Calculated properties

ordered Cd0.5Hg0.5S0.5Se0.5 (P3m1), -1% biaxial strain in the (0001) plane by DFT-PBEsol -> V/N 26.6 Å3/atom
A15 V3Ge (Pm-3n), -1.5% biaxial strain in the (001) plane by PET-OMat-S (machine-learned potential) -> V/N 13.3 Å3/atom [measured: unstrained V3Ge (Pm-3n): volume = 13.48 Å³/atom (diffraction)]
KBiHf2O6 (Fm-3m) by DFT (LDA) -> V/N 13.3 Å3/atom
PbSnO2 (Cmc2_1), at 1.5 GPa by r2SCAN+rVV10 -> V/N 17.2 Å3/atom